First-principles data

HISS run on USiS (P4/nmm) finished: maximum spin magnetic moment on a single atom = 1.832 Bohr magnetons
r2SCANh run on gamma-Ni2O4Si, -1% uniaxial strain parallel to [111] finished: maximum spin magnetic moment on a single atom = 1.704 Bohr magnetons; vs measured: unstrained Ni2O4Si (Pnma): ordered moment 2.08 μB (for Ni, 2 K, neutron powder diffraction)
HSE06 run on orthorhombic titanium vanadium oxide Ti3VO8 (Immm, No. 71), -0.75% isotropic strain within the (100) plane finished: maximum spin magnetic moment on a single atom = 0.984 Bohr magnetons
BEEF-vdW run on triclinic vanadium sulfide VS3 (P-1, No. 2), applied [100]–[010] shear of +4.5% finished: maximum spin magnetic moment on a single atom = 1.021 Bohr magnetons
r2SCAN+D3(BJ) run on monoclinic O4Se (C2/c, No. 15) (remark: not the ground state) finished: maximum spin magnetic moment on a single atom = 0.557 Bohr magnetons
r²SCAN run on orthorhombic vanadium tantalum niobium oxide V2TaNbO8 (Cmm2, No. 35), spin-polarized, FM finished: maximum spin magnetic moment on a single atom = 1.823 Bohr magnetons
HSE06 run on orthorhombic Cr2IrO8Sb (Cmmm, No. 65), +1.5% [001] uniaxial strain, lateral dimensions fixed (remark: doubtful) finished: maximum spin magnetic moment on a single atom = 2.810 Bohr magnetons
r²SCAN run on tetragonal SrMgCoGa2 intermetallic (P4/mmm, No. 123), antiferromagnetic order between adjacent (100) planes finished: maximum spin magnetic moment on a single atom = 0.507 Bohr magnetons
r2SCAN+rVV10 run on trigonal sodium manganese fluoride Na2MnF6 (P-31m, No. 162), spin-polarized, FM finished: maximum spin magnetic moment on a single atom = 2.571 Bohr magnetons
r2SCAN+rVV10 run on orthorhombic FeMoO6Te (P21212, No. 18) (remark: not the ground state) finished: maximum spin magnetic moment on a single atom = 3.542 Bohr magnetons
TASK run on Ni2Ti3O8 (C2/m) finished: maximum spin magnetic moment on a single atom = 1.685 Bohr magnetons
HISS run on NdCu2BiO2Se2 (P4mm) finished: maximum spin magnetic moment on a single atom = 2.961 Bohr magnetons
HSE06 run on rhombohedral B2O6SnV (R-3, No. 148) finished: maximum spin magnetic moment on a single atom = 0.998 Bohr magnetons